Simulation summary

Task: estimate the DD-r²SCANH result for CsCuRb4Sb2 (R-3m, rhombohedral).
Answer: theoretical min. direct gap 2.072 eV

Task: estimate the vdW-DF-cx result for NbS4Ta (Cm, monoclinic) (remark: doubtful: it includes the strain energy of another functional's geometry).
Answer: configurational energy (Pm ordering taken as zero) 1.235 meV/atom

Q: What does DFT (r2SCAN) give for pyrite-type PbO2 (Pa-3) (+0.5% biaxial strain in the (001) plane)?
A: The cell volume per atom is 13 Å3/atom.
As measured, unstrained PbO2 (P42/mnm) has a volume of 13.88 Å³/atom (diffraction).

Task: estimate the PBEsol+SOC result for PbPu (Cmmm, orthorhombic).
Answer: net magnetic moment μ 2.7 μ_B/atom